Benchmark for HfFeGa2 (Pnma)

Volume: calculated: r2SCAN 15.38 Å³/atom | lab: 15.50 Å³/atom (diffraction)